Simulation summary

Cs2V5O13 [I4mm, no. 107] was studied in HSE06, where its theoretical bandgap equals 2.45 eV. Within DD-RSH-CAM with spin-orbit coupling, chalcopyrite copper gallium telluride [I-42d, no. 122] is found to have a theoretical bandgap of 1.47 eV. As measured, it has a band gap of 1.23 eV (chalcopyrite). Within HSE06+D3, NdSb3Te6 [R-3m, no. 166] (remark: 4f levels left out) is found to have a theoretical bandgap of 0.80 eV. Within r²SCAN, Fe14CoAl [Cmmm, no. 65] is found to have a theoretical bandgap of 0.00 eV. Within HSE06, Sc2GaTe [Cmcm, no. 63] is found to have a theoretical bandgap of 0.00 eV. TmCuTe2 [P3m1, no. 156] was studied in DD-r2SCANH (remark: 4f levels left out), where its theoretical bandgap equals 1.33 eV. cubic aluminum fluoride was studied in HSE06, where its theoretical bandgap equals 10.17 eV. When AlF3 (R-3c) is measured, the band gap is 11.0 eV (approximate value). SeF6 (selenium hexafluoride) [R-3, no. 148] was studied in HSE06, where its theoretical bandgap equals 7.05 eV. Pb3(AsO4)2 (lead(II) arsenate) [C2/c, no. 15] was studied in HSE06, where its theoretical bandgap equals 4.29 eV. Ga2TeS2 [I41md, no. 109] was studied in DD-RSH-CAM with spin-orbit coupling, where its theoretical bandgap equals 3.47 eV. Within HSE06, BaHgS2 [Pmc21, no. 26] is found to have a theoretical bandgap of 1.97 eV. InGaN2 [I-42d] was studied in r²SCAN, where its theoretical bandgap equals 0.77 eV. When In0.5Ga0.5N (alloy, wurtzite, P63mc) is measured, the band gap is 1.75 eV (film, 295 K, optical absorption).